DFT results

According to r2SCAN+rVV10, CMo2 [P-3m1, No. 164] has a volume of 12.4 Å³ per atom.

According to HSEsol, SnBaSeTe [Pmm2, No. 25] has a theoretical smallest direct gap of 0.998 eV.

According to SOGGA, ordered Ba0.75Sr0.25O [Cmmm, No. 65] has a static dielectric constant of 112.7.

At the r2SCAN+rVV10 level, WO2Cl2 [Pmc21] (-2% biaxial strain in the (100) plane) shows a volume of 22.7 Å³ per atom.

According to LDA, TiSSe [P-3m1, No. 164] has a volume of 18.6 Å³ per atom.

According to GGA-PBEsol, SnCu2Ni [Amm2, No. 38] (remark: without LO-TO splitting) has a highest zone-center phonon frequency of 240 cm⁻¹.

At the PBEsol+SOC level, FeN2 (iron pernitride) [Pnnm, No. 58] (using the RuN2 cell parameters) shows a theoretical band gap of 0.00 eV.

At the SevenNet-0 (machine-learned potential) level, Sc6P3TeSe2 [C2/m, No. 12] shows a volume of 20.6 Å³ per atom.

At the HSE06 level, ordered Hf0.2Zr0.8Se2 [P-3m1, No. 164] shows a theoretical band gap of 0.98 eV.

At the HSE06 level, GaCsAsH [P3m1, No. 156] shows a lattice constant a of 4.146 Å, a lattice constant c of 6.658 Å, a density of 4.667 g/cm³, a mean distance to the nearest neighbour of 2.147 Å and a mean distance from As to its 3 nearest neighbours of 2.519 Å.

At the GGA-PBEsol level, La2SnSe [P4/mmm] shows a lowest optical phonon at the zone centre (negative if imaginary) of 62.16 cm⁻¹.

At the WC level, CuNiRhHf [Pmmm, No. 47] shows a density of states within about 0.2 eV of the Fermi level of 0.296 states/eV per atom and a mean Fermi velocity of 2.879 10⁵ m/s.

According to GGA-PBEsol, rocksalt stannous selenide (uniaxial [110] strain of +2.4%) has a volume of 26.5 Å³ per atom. Measurements on unstrained SnSe (Fm-3m) find a volume of 27.27 Å³/atom (diffraction).

According to vdW-DF, MnCo [Pm-3m, No. 221] has a formation energy of -0.07 eV per atom.

According to r²SCAN, PdPtSn4 [P4/mmm] has a theoretical band gap of 0.00 eV.

According to GGA-PBEsol, CoZr2Si2 [C2/m, No. 12] (uniaxial [100] strain of -3%, laterally clamped) has a lowest optical phonon at the zone centre (negative if imaginary) of 107.1 cm⁻¹.